compound; space group; system; theory; V/N [Å^3/atom]; observed
PdAu2In3; R3m, no. 160; +1.5% equibiaxial strain in (0001); PET-MAD-S 1.6 (machine-learned potential); 22.4; -
Ge2Sc2S2Te3; Cm, no. 8; under an applied pressure of 3 GPa; r²SCAN; 24.7; -
InSc2N3; Immm, no. 71; -; MACE-MPA-0 (machine-learned potential); 11.9; -
diamond (carbon); -; +2% equibiaxial strain in (110); GFN1-xTB (tight binding); 5.8; unstrained C (Fd-3m): volume 5.67 Å³/atom (313 K, diffraction)
zinc-blende indium(III) antimonide; -; -; LDA; 33.7; volume 33.85 Å³/atom (diffraction)
TiS2; Fm-3m; -; PW91; 17.9; TiS2 (C2/m): volume 39.12 Å³/atom (diffraction)
CaHfFe4; P-6m2; spins ferromagnetic; PBEsol; 14.2; -
Mg3ZnO4; I4/mmm, no. 139; -; PBE+D3(BJ); 14.7; -
Y2ScAlO6; P-6m2; at 9 GPa; MS2; 12.1; -
CdHg2Te3; C2; +3% uniaxial strain along [100]; PBE; 34.3; -
YTaP2Cl2; R-3m, no. 166; -; PET-OMat-S (machine-learned potential); 21.9; -
SnWO5; Pm; -; r²SCAN; 13.5; -
ZnGaAlSe4; I-4, no. 82; -; PBEsol; 23.6; -
zinc-blende aluminium phosphide; F-43m, no. 216; -; PET-OMAD-S (machine-learned potential); 20.5; -
Cu2NiBi; Fm-3m; -; SevenNet-l3i5 (machine-learned potential); 15.4; -
Sn3SiO8; R-3, no. 148; +1.6% equibiaxial strain in (0001); rigid-ion Morse (force field); 10.5; -